With AM05, we obtain for shandite Co₃Sn₂S₂ a net moment of 0.13 μB/atom. Measurements on Co3Sn2S2 (R-3m) find a saturation moment per atom of 0.1243 μB (powder, magnetisation).
With revPBE+D3, we obtain for zinc-blende GaP (space group F-43m) a longitudinal speed of sound of 6.13 km/s, a transverse speed of sound of 3.56 km/s and a Debye temperature of 431 K. Measurements on it find a longitudinal speed of sound of 6.33 km/s, a transverse speed of sound of 3.75 km/s and a Debye temperature of 446 K (300 K).
With r2SCAN0, we obtain for monoclinic CsInTe₂ (space group C2/c, no. 15) a volume of 43.8 Å³/atom. When it is measured, the volume is 42.56 Å³/atom (293 K, diffraction).
Calculations on Tl₃AsS₄ fangite with HSE06 yield a volume of 29.9 Å³/atom. Experiment gives it a volume of 27.39 Å³/atom (diffraction).
Calculations on Tl2SeO4 (space group Pnma) with vdW-DF2 yield a lattice constant a of 8.176 Å, a lattice constant b of 6.410 Å and a lattice constant c of 11.090 Å. In the lab, it shows a = 7.939, b = 6.084, c = 10.965 Å (diffraction, on the paper's own axes).
Calculations on Ti3AlC2 (space group P63/mmc) with OFR2 (remark: the same as without the splitting, since it is a metal in OFR2) yield a highest phonon at Γ with LO-TO splitting of 667 cm⁻¹.
Calculations on cubic LaIn₃ (space group Pm3̄m, no. 221) with HSE06+D3 yield an energy of formation of -0.63 eV/atom. Measurements on LaIn3 (Pm-3m) find a formation enthalpy of -209 kJ/mol (AuCu3 type, 298 K, calorimetry).
With vdW-DF2, we obtain for mullite-type Bi₂Fe₄O₉ a lattice constant a of 8.162 Å, a lattice constant b of 8.746 Å and a lattice constant c of 6.168 Å. When it is measured, a = 7.976, b = 8.444, c = 6.006 Å (orthorhombic Pbam, 300 K, neutron powder diffraction, on the paper's own axes).
With r2SCANh, we obtain for orthorhombic YFeO3 (space group Pnma) (on the r2SCAN+U structure) a calculated least direct gap of 3.10 eV. As measured, it has a band gap of 2.58 eV.
With r2SCAN+rVV10, we obtain for orthorhombic LaNi (space group Cmcm, no. 63) an energy of formation of -0.25 eV/atom. Experiment gives it a formation enthalpy of -49.6 kJ/mol (298 K, high temperature calorimetry).
With PET-OMat, harmonic, on a structure that the potential relaxed and DFT didn't, we obtain for B2 cesium bromide a TO phonon at Γ of 54.6 cm⁻¹. As measured, CsBr (Pm-3m) has a zone-centre TO phonon of 73 cm⁻¹ (CsCl type, infrared reflectivity oscillator fit).
Calculations on honeycomb sodium iridate with revTPSS yield a net moment of 0.17 μB/atom.
Calculations on AlB2-type chromium diboride with revPBE+D3 yield an elastic constant C33 of 474 GPa, an elastic constant C44 of 183 GPa and an elastic constant C66 of 255 GPa. As measured, CrB2 (P6/mmm) has a C33 of 343.3 GPa (single crystal, 300 K, rectangular parallelepiped resonance), a C44 of 143.1 GPa (single crystal, 300 K, rectangular parallelepiped resonance) and a C66 of 233.2 GPa (single crystal, 300 K, rectangular parallelepiped resonance).
With revPBE+D3, we obtain for cubic copper nitride (remark: without LO-TO splitting) a top optical phonon of 687 cm-1. Experiment gives Cu3N (cubic anti-ReO3, Pm-3m) a highest zone-centre phonon of 629.1 cm⁻¹ (film, FTIR reflectivity and transmissivity).
With revPBE, we obtain for PbFeO(BO3) (space group Pnma) a spin moment of Fe of 3.59 μB.
Calculations on monoclinic Cs₂Hg₃I₈ (space group Cm, no. 8) with r2SCAN+D3 yield a calculated band gap of 2.08 eV.
Calculations on orthorhombic cesium metavanadate (CsVO₃) (space group Pbcm, no. 57) with B3LYP (remark: it relaxed far from the starting structure) yield a lattice constant a of 6.051 Å, a lattice constant b of 13.713 Å and a lattice constant c of 5.704 Å. In experiments on it, a = 5.393, b = 12.249, c = 5.786 Å (diffraction, on the paper's own axes).
With MS2, we obtain for perovskite sodium manganese trifluoride an energy of formation of -2.57 eV/atom.
Calculations on hexagonal indium nitride with r2SCAN yield a lattice constant a of 3.553 Å and a lattice constant c of 5.732 Å. Experiment gives it a = 3.548, c = 5.703 Å.
With rev-vdW-DF2, we obtain for monoclinic LaSbS₂Br₂ (space group P2₁/c, no. 14) a lattice constant a of 8.781 Å, a lattice constant b of 9.209 Å, a lattice constant c of 17.123 Å and a cell angle β of 104.49 degrees.
Calculations on tetragonal copper iron selenide (CuFeSe₂) (space group P4̄2m, no. 111) with optB88-vdW yield an energy of formation of -0.27 eV/atom.
With HSEsol, we obtain for chalcopyrite copper iron sulfide a lattice constant a of 5.261 Å and a lattice constant c of 10.377 Å. When it is measured, a = 5.28, c = 10.409 Å (tetragonal).
Calculations on triclinic Hg₇InS₆Cl₅ (space group P1̄, no. 2) (geometry from r2SCAN plus rVV10 nonlocal correlation) with r2SCANh yield a calculated band gap of 2.47 eV. In the lab, Hg7InS6Cl5 (triclinic) shows a band gap of 2.54 eV.
With r2SCAN with spin-orbit coupling, we obtain for rock salt magnesium oxide (structure from r2SCAN relaxation) a calculated band gap of 5.67 eV. Experiment gives it a band gap of 7.5 eV (rocksalt, approximate value).
With revTPSS, we obtain for orthorhombic sodium metasilicate (Na₂SiO₃) (space group Cmc2₁, no. 36) an energy of formation of -2.37 eV/atom. In experiments on it, the formation enthalpy is -360 kcal/mol (298 K).
With OFR2, we obtain for Nb₂AlC MAX phase (space group P6₃/mmc, no. 194) a bulk modulus of 186 GPa. Experiment gives Nb2AlC (P63/mmc) a bulk modulus of 165 GPa (sound velocities).
With HSE06, we obtain for CaFe₄Sb₁₂ skutterudite an energy of formation of -0.04 eV/atom.
Calculations on orthorhombic osmium sesquisilicide (Os₂Si₃) (space group Pbcn, no. 60) with r2SCAN+D4 yield a calculated least direct gap of 0.95 eV. When Os2Si3 (Pbcn) is measured, the band gap is 2.3 eV (Ru2Si3 type, orthorhombic, 300 K, direct).
Calculations on tetragonal MnNi (space group P4/mmm, no. 123) with HSEsol yield a spin moment of Mn of 3.95 μB and a spin moment of Ni of 1.10 μB. When MnNi (tetragonal, P4/mmm) is measured, the ordered moment is 4 μB (for Mn, 0 K).
With PET-MAD (a learned potential that was trained on r2SCAN), at its own relaxed structure and not DFT's, we obtain for orthorhombic barium hydride (BaH₂) (space group Pnma, no. 62) a volume of 18.4 Å³/atom. As measured, it has a volume of 18.54 Å³/atom (diffraction).
With r2SCANh, we obtain for BaY2ZnO5 (space group Pnma) a calculated band gap of 4.53 eV.
Calculations on 1T-zirconium disulfide with r2SCAN-L yield a volume of 23.7 Å³/atom.